First-principles data

| crystal | space group | case | method | remark | result | experiment |
|---|---|---|---|---|---|---|
| rhombohedral ordered In1.5Ga0.5O3 | R3, rhombohedral | sheared by +1.5% between the [11-20] and [0001] axes | CHGNet 0.3.0 (machine-learned potential) | - | total energy per atom referenced to zero strain 0.373 meV per atom; τ 0.666 GPa | - |
| klockmannite copper(II) selenide | P63/mmc, hexagonal | (0001) in-plane biaxial strain of -2.4% | DFT-LDA | - | perpendicular strain ε⊥ along the (0001) normal 1.165 % | - |
| rhombohedral Co1 Fe2 Mn1 | R-3m, rhombohedral | - | DFT (PBE) | doubtful | magnetic moment 0.97 μB/atom | - |
| Na2HCl | R-3m | - | PBE+D2 | - | formation energy per atom -1.12 eV/atom | - |
| monoclinic Al3 As1 Ga3 N5 | Cm, monoclinic | (001) in-plane biaxial strain of +1% | MACE-MPA-0 (machine-learned potential) | - | cell volume per atom 12.9 Å3/atom | - |
| tetragonal Ca1 Hf2 O6 Sr1 | P4/mmm, tetragonal | at 12 GPa | MACE-MPA-0 (machine-learned potential) | - | cell volume per atom 13.2 Å3/atom | - |
| GeS | - | sheet | DFT (PBEsol) | doubtful | unit-cell parameter b 4.032 angstrom | - |
| Sc2 Se1 Te2 | - | free-standing 2D crystal, uniaxially strained in-plane by -1.2%, normal to a shortest lattice vector | DFT (PBE) | doubtful | ionisation energy 5.33 eV | - |
| hexagonal dinickel silicide | - | - | r2SCAN meta-GGA | - | formation energy per atom -0.49 eV/atom | Ni2Si (anti-PbCl2 type, low-temperature form, Pnma): formation enthalpy = -132 kJ/mol (298 K) |
| alpha-Si3N4 | P31c | - | SevenNet-0 (machine-learned potential) | - | cell volume per atom 10.7 Å3/atom | volume = 10.49 Å³/atom (diffraction) |
| tetragonal Cd1 Mn1 O4 Zn1 | P4122, tetragonal | - | PBE+U | - | cell volume per atom 12.0 Å3/atom | - |
| wurtzite gallium arsenide | - | +2.4% biaxial (0001) strain at constant perpendicular cell length | PBEsol0 | - | calculated VBM–CBM gap 1.32 eV | unstrained GaAs (zincblende, F-43m): band gap = 1.42 eV (300 K, spectroscopic ellipsometry) |